La3Ir3Si7 in Amm2 by r2SCAN => R at λ = 450 nm 45 %, R at λ = 550 nm 50 %, R at λ = 633 nm 55 %, R at λ = 650 nm 56 %
SrSiO3 in Pna21 by r2SCAN => shear modulus 22.1 GPa, E-modulus 59.4 GPa, transverse contraction ratio 0.34, crystal density 3.18 g/cc, B 62.0 GPa, universal anisotropy index A^U 3.4 [experiment: SrSiO3 (Pm-3m): bulk modulus 211 GPa (diamond-anvil cell P-V data); SrSiO3 (monoclinic, C2/c): density 3.65 g/cm³]